Computed values

We ran PET-OMat-S (machine-learned potential) on MoZr2TiN4 [Pmm2] and found that its V/N is 11.0 Å3/atom.
When Ba2TaO4 [I4/mmm] (at 4 GPa) is calculated with BLYP, the V/N is 16.4 Å3/atom.
We ran rVV10 on SbAsSe3 [C2/m] and found that its V/N is 27.1 Å3/atom.
When HfPtPdCu [I-4m2] is calculated with HSE, the V/N is 15.4 Å3/atom.
When Si2C3 [I-4m2] (at 2.5 GPa) is calculated with GGA-PBEsol, the V/N is 9.3 Å3/atom.
We ran r²SCAN on Ag2ZnSiO4 [Pc] (+1.5% biaxial strain in the (001) plane) and found that its V/N is 13.1 Å3/atom. In experiments on unstrained Ag2ZnSiO4 (Pc), the volume is 12.98 Å³/atom (diffraction).
We ran r²SCAN on Ga3N2As [P3m1] and found that its V/N is 14.7 Å3/atom.
We ran PET-OMAD-S (machine-learned potential) on CsNa2Au3Bi2 [R-3m] and found that its V/N is 29.6 Å3/atom.
When B2 CoAl [Pm-3m] is calculated with r²SCAN, the V/N is 11.3 Å3/atom.
We ran HSE on RhSn2 [Fm-3m] (-2% biaxial strain in the (001) plane) and found that its V/N is 20.7 Å3/atom. As measured, unstrained RhSn2 (I4/mcm) has a volume of 19.25 Å³/atom (diffraction).
When Ag4Cu [Immm] is calculated with PET-MAD-S 1.6 (machine-learned potential), the V/N is 16.3 Å3/atom.
We ran GAM on La2Zn2PSbO2 [P4mm] (+1.5% uniaxial strain along [100]) and found that its V/N is 20.9 Å3/atom.
When Cd2HgZnS4 [R3m] (+3% uniaxial strain along [1-100]) is calculated with r²SCAN, the V/N is 24.2 Å3/atom.
We ran GGA-PBEsol on Nb2MoO8 [P1] (+2.4% biaxial strain in the (001) plane) and found that its V/N is 14.4 Å3/atom.
We ran MACE-MPA-0 (machine-learned potential) on CsC2O2 [C2/m] (remark: doubtful: it relaxed to a cell whose proportions differ from the given one's by over 8%) and found that its V/N is 20.1 Å3/atom.
When Sc2ZnSnO6 [R3] is calculated with GGA-PBEsol, the V/N is 11.6 Å3/atom.
We ran r²SCAN on bixbyite Y2O3 and found that its V/N is 14.9 Å3/atom. As measured, it has a volume of 15.07 Å³/atom (298 K, diffraction).
When SnMo2S5Se [Cm] (-1% biaxial strain in the (001) plane) is calculated with r²SCAN+rVV10, the V/N is 20.5 Å3/atom.
We ran TM on Cs2PtCl2Br2 [Pmm2] and found that its V/N is 37.9 Å3/atom.
We ran HSE on SnSi4Ge2C [Pm] (-1% biaxial strain in the (001) plane) and found that its V/N is 19.1 Å3/atom.
We ran GGA-PBEsol on MgCdGe2As4 [I-4] and found that its V/N is 24.8 Å3/atom.
We ran rev-vdW-DF2 on CaRh2O6 [P-31m] and found that its V/N is 12.5 Å3/atom.
When SnGe7C4 [C2] is calculated with HSE, the V/N is 15.7 Å3/atom.
When Zr2MoCu [Fm-3m] is calculated with r²SCAN, the V/N is 17.9 Å3/atom.
We ran vdW-DF on BaCdAu2Zn [F222] and found that its V/N is 27.0 Å3/atom.
When CdBeSeTe [Pmm2] is calculated with r²SCAN, the V/N is 25.4 Å3/atom.
When SnGe [Pmna] is calculated with HSEsol, the V/N is 27.8 Å3/atom.
We ran PET-OMat-S (machine-learned potential) on In4GaAsSb4 [Imm2] (-2.4% biaxial strain in the (001) plane) and found that its V/N is 33.0 Å3/atom.
We ran r²SCAN on ScAlRu2 [Fm-3m] and found that its V/N is 14.8 Å3/atom.
We ran PET-OMAD-S+D3(BJ) (machine-learned potential) on CsLaIn2I6 [R3] (+1.6% biaxial strain in the (0001) plane) and found that its V/N is 44.0 Å3/atom.
We ran r²SCAN on Ba2ScSnO6 [Fm-3m] and found that its V/N is 14.4 Å3/atom.
When InSbSe3 [Cmc21] (-1.5% uniaxial strain along [100]) is calculated with MACE-MPA-0+D3(BJ) (machine-learned potential), the V/N is 26.3 Å3/atom.